Calculated properties

With r²SCAN, we obtain for Na3Ag3W2O6F6 (R-3) a volume of 13 Å³ per atom. Experimentally, Na3Ag3W2O6F6 (R-3) has a volume of 13.63 Å³/atom (diffraction).
With r²SCAN+rVV10, we obtain for GaH8LiN4 (P21) a volume of 8 Å³ per atom.
With r²SCAN+U, we obtain for Mn2FeF6 (P42/mnm) a volume of 13 Å³ per atom.
With r²SCAN+U, we obtain for elpasolite F6FeK2Na a volume of 14 Å³ per atom.